| Crystal | Space group | System | Functional | Remark | Result | measured |
|---|---|---|---|---|---|---|
| LaAg | Cmcm, No. 63 | - | PBEsol | without LO-TO splitting | highest Γ-point phonon frequency 125 cm-1 | - |
| 4H-Ge | P63/mmc | -0.8% uniaxial strain along [11-20] | LDA | without LO-TO splitting | highest Γ-point phonon frequency 291 cm-1 | unstrained Ge (diamond, Fd-3m): highest zone-centre phonon 300.7 cm⁻¹ (single crystal, 298 K, Raman scattering) |
| NbZr2C | Cmcm, No. 63 | under biaxial strain of +3% in the (010) plane, other dimensions fixed | r²SCAN | - | lowest Γ-point phonon frequency excluding acoustic modes (imaginary reported as negative) -82.91 cm-1 | - |
| ScNiCuZn | F-43m, No. 216 | - | PET-OMat-S (machine-learned potential) | - | bulk elastic modulus 112 GPa | - |
| Sc6InN7 | I4/mmm, No. 139 | - | r²SCAN | - | harmonic mean of the directional hole effective masses 0.387 mₑ | - |
| S | C2/m | - | LDA | - | volume 21.4 A^3/atom | S (Fddd): volume 25.32 Å³/atom (diffraction) |
| Sc2CoAg | P4/mmm, No. 123 | pressurized to 3 GPa | MACE-MPA-0 (machine-learned potential) | - | volume 17.2 A^3/atom | - |
| Ni2CuGa | P4/mmm, No. 123 | strained +6.75% in shear between [110] and [001] | PBEsol | - | density of states N(E) averaged over approximately E_F ± 0.2 eV 0.330 states/eV per atom; energy difference ΔE with respect to the unstrained lattice 20.35 meV/atom; shearing stress 8.517 GPa | - |
| GaTaO4 | Cmmm, No. 65 | - | PBEsol | without LO-TO splitting | highest Γ-point phonon frequency 818 cm-1 | - |
| AuAlSeTe | I212121 | - | r²SCAN | - | theoretical minimum direct band gap 0.718 eV | - |
| La2ScAg3 | P4/mmm, No. 123 | using the Ca2ScAg3 cell parameters | WC | - | density of states N(E) averaged over approximately E_F ± 0.2 eV 1.029 states/eV per atom | - |
| ordered Ta3Te1.5S0.5 | Amm2, No. 38 | uniaxial strain ∥ [010]: -1% | HISS+SOC | - | theoretical band gap 0.00 eV | - |
| HfMoSe2Te2 | P-6m2, No. 187 | - | rev-vdW-DF2 | - | density of states N(E) averaged over approximately E_F ± 0.2 eV 0.504 states/eV per atom | - |
| CuSnAs | P63mc, No. 186 | - | PBEsol | - | bulk elastic modulus 61 GPa | - |
| Y3ZnAl3Si2 | P-62m, No. 189 | - | PET-OMat-S (machine-learned potential) | - | Hill shear modulus 46.28 GPa; Young's modulus (Voigt–Reuss–Hill average) 117.4 GPa; c11 130.4 GPa; c12 66.43 GPa; c13 55.92 GPa; c33 144.3 GPa | - |
| SrAgO2 | C2/m, No. 12 | - | HSE06 | - | theoretical minimum direct band gap 1.713 eV | - |